Calculated properties

Formula	Space group	expt.	Functional	Atomic volume [Å³ per atom]
IrF3	R-3c	volume 12.13 Å³/atom (diffraction)	PET-MAD-S 1.6 (machine-learned potential)	12.1
Pd6Cd	R-3	-	HSE06	15.6